{"formula": "monoclinic Al8Te12S3", "sg": "C2/c, #15", "xc": "r2SCAN+rVV10", "atomic volume [Å^3/atom]": 28.6}
{"formula": "DyOBr", "sg": "R-3m", "xc": "vdW-DF3-opt2", "remark": "4f moments left out", "net magnetization [μB/atom]": 0.00, "expt.": "DyOBr (tetragonal layered, DyOCl-type, P4/nmm): saturation moment per atom 3.067 μB (single crystal, in a saturating field, 2 K, isothermal magnetisation)"}
{"formula": "tetragonal Ga15SbTe8Se32", "sg": "I-4, #82", "case": "(110) facet", "xc": "r²SCAN", "E_surf [J m-2]": 0.21}
{"formula": "GeSiO4", "sg": "P3121", "xc": "HSE", "calculated minimum vertical gap between the valence and conduction bands [eV]": 6.59, "ρ_calc [g/cm³]": 3.39, "decomposition energy (negative if stable) [meV/atom]": 21}
{"formula": "monoclinic C6O2N4F6", "sg": "P21/c, #14", "case": "(001) facet", "xc": "r2SCAN+rVV10", "E_surf [J m-2]": 0.16}
{"formula": "orthorhombic La3CO2", "sg": "Immm, #71", "case": "V_O⁰", "xc": "r²SCAN", "M_tot(with vacancy) − M_tot(pristine) [μB]": 0.00}
{"formula": "orthorhombic Cu3MgLa3", "sg": "Cmcm, #63", "xc": "r²SCAN", "modulus of elasticity in shear [GPa]": 15, "elastic modulus [GPa]": 41}
{"formula": "rhombohedral Mo2Ta2O11", "sg": "R-3m, #166", "xc": "r2SCAN+D4", "ρ_calc [g/cm³]": 5.23, "decomposition energy (negative if stable) [meV/atom]": 1}